Calculated properties

At the GFN1-xTB (tight binding) level, SiSn (space group F-43m) shows a volume of 27.5 Å³ per atom.
At the PBE level, Ba2ZrPbO6 (space group Fm-3m) shows a volume of 15.7 Å³ per atom.
At the PBEsol level, GaAlPSb (space group Pmm2) shows a volume of 24.3 Å³ per atom.
At the PBEsol level, Au2CuAl (space group I-4m2) shows a volume of 14.9 Å³ per atom.
According to PBE, HfGeSi2O8 (space group P3m1) (P = 3 GPa) has a volume of 21.0 Å³ per atom.
At the PBEsol level, silver tantalate (AgTaO3) (space group R-3c) shows a volume of 12.0 Å³ per atom. Experimentally, AgTaO3 (R3c) has a volume of 12.10 Å³/atom (diffraction).
According to vdW-DF-cx, vacancy-ordered double perovskite cesium hexachlorostannate (biaxial ε_∥ = +1.2%, (001) plane) has a volume of 31.4 Å³ per atom. When unstrained Cs2SnCl6 (Fm-3m) is measured, the volume is 30.97 Å³/atom (diffraction).
At the PBEsol level, Ge3SiO8 (space group C2/m) (-0.8% [001] uniaxial strain) shows a volume of 9.1 Å³ per atom.
At the PBEsol level, PtCuOSe (space group R3m) (biaxial ε_∥ = -1.5%, (10-10) plane) shows a volume of 14.0 Å³ per atom.
At the r²SCAN level, RbBSe3 (space group P2_1/c) (biaxial ε_∥ = -0.8%, (100) plane) shows a volume of 27.4 Å³ per atom. Experimentally, unstrained RbBSe3 (P21/c) has a volume of 26.77 Å³/atom (diffraction).
At the PBE level, R8 germanium (biaxial ε_∥ = +1%, (0001) plane) shows a volume of 21.9 Å³ per atom. As measured, unstrained Ge (Fd-3m) has a volume of 22.64 Å³/atom (298 K, diffraction).
According to PBE, SnGeSi2O8 (space group Immm) has a volume of 9.5 Å³ per atom.
According to PBEsol, Cd3ZnSe3Te (space group P3m1) has a volume of 28.2 Å³ per atom.
At the PET-OMat-S (machine-learned potential) level, La2Ru2I (space group P6_3/mmc) shows a volume of 29.1 Å³ per atom.
At the PBE level, TiW (space group Pm-3m) (+1.2% uniaxial strain along [111]) shows a volume of 16.1 Å³ per atom.
According to r²SCAN, Li4Nb3Mn3Te2O16 (space group Cm) (remark: not the ground state) has a volume of 12.3 Å³ per atom.